DFT results

Task: estimate the DFT-r2SCAN result for Zn₄Pd₄La₃ (Immm).
Answer: bulk modulus 86 GPa

Q: What does DFT-r2SCAN give for GaNi₆Fe₅ (Immm)?
A: The bulk modulus is 185 GPa.

Task: estimate the r2SCAN+U result for WNiSrBaO₆ (P4/nmm).
Answer: bulk modulus 149 GPa

Q: What does DFT-r2SCAN give for Nb5W4 (I4/mmm)?
A: The bulk modulus is 229 GPa.

Task: estimate the DFT-r2SCAN result for CeIrSi2 (Cmcm).
Answer: bulk modulus 124 GPa

Q: What does DFT-r2SCAN give for HfLi₂N₂ (P3̄m1)?
A: The bulk modulus is 146 GPa.

Task: estimate the DFT-r2SCAN result for OsTi₇Al₁₆O₄₀ (Fmm2).
Answer: bulk modulus 202 GPa

Q: What does DFT-r2SCAN give for Hf₄BeSr₂₃O₃₂ (Cmmm)?
A: The bulk modulus is 88 GPa.

Q: What does DFT-r2SCAN give for Ga₂Mg₄Ca (Cmmm)?
A: The bulk modulus is 44 GPa.

Q: What does DFT-r2SCAN give for Fe₄O₅ (Cmcm)?
A: The bulk modulus is 204 GPa.
Experiment gives Fe4O5 (Cmcm) a bulk modulus of 190 GPa (single-crystal and powder X-ray diffraction in neon).

Task: estimate the DFT-r2SCAN result for Lu₈Y₇TiO₃₂ (P1).
Answer: bulk modulus 166 GPa

Q: What does r2SCAN+rVV10 give for Sn₈Cd₇ZrSb₈As₈ (P1)?
A: The bulk modulus is 50 GPa.

Task: estimate the DFT-r2SCAN result for InY₃N (Pm3̄m).
Answer: bulk modulus 92 GPa

Task: estimate the r2SCAN+rVV10 result for CdRbGeAs₂ (P1̄).
Answer: bulk modulus 29 GPa

Task: estimate the r2SCAN+rVV10 result for ZrSc₃O (P4/mmm).
Answer: bulk modulus 86 GPa

Q: What does DFT-r2SCAN give for NiAl2O4 (Fd-3m)?
A: The bulk modulus is 211 GPa.

Task: estimate the r2SCAN+rVV10 result for YInTe3 (C2/m).
Answer: bulk modulus 38 GPa

Q: What does DFT-r2SCAN give for Hf3TaN (Pm-3m)?
A: The bulk modulus is 176 GPa.

Q: What does DFT-r2SCAN give for D019 Ir₃W?
A: The bulk modulus is 382 GPa.

Task: estimate the r2SCAN+rVV10 result for ZrTeSe (P2₁/m).
Answer: bulk modulus 28 GPa

Q: What does r2SCAN+rVV10 give for KSrTa2O6 (P4/mmm)?
A: The bulk modulus is 210 GPa.

Q: What does DFT-r2SCAN give for Ag3BiO3 (I41)?
A: The bulk modulus is 63 GPa.

Q: What does r2SCAN+rVV10 give for BeLiAs (P4/nmm)?
A: The bulk modulus is 58 GPa.

Q: What does DFT-r2SCAN give for SrYScTe4 (P2/m)?
A: The bulk modulus is 34 GPa.

Q: What does DFT-r2SCAN give for Ta₂S (Pbcm)?
A: The bulk modulus is 159 GPa.

Q: What does DFT-r2SCAN give for Au₃K₂ (Immm)?
A: The bulk modulus is 40 GPa.

Task: estimate the DFT-r2SCAN result for V₂CuTe₄ (Pm).
Answer: bulk modulus 51 GPa

Q: What does DFT-r2SCAN give for LiPd2Ag3 (P4/mmm)?
A: The bulk modulus is 105 GPa.

Q: What does DFT-r2SCAN give for PtTm₄Ge₃ (Pmm2)?
A: The bulk modulus is 96 GPa.

Q: What does DFT-r2SCAN give for V₄Sr₄O₁₁ (C2)?
A: The bulk modulus is 103 GPa.

Task: estimate the DFT-r2SCAN result for RuCa₂K₃O₆ (C2/m).
Answer: bulk modulus 84 GPa

Q: What does DFT-r2SCAN give for HfTi3P2 (I4mm)?
A: The bulk modulus is 162 GPa.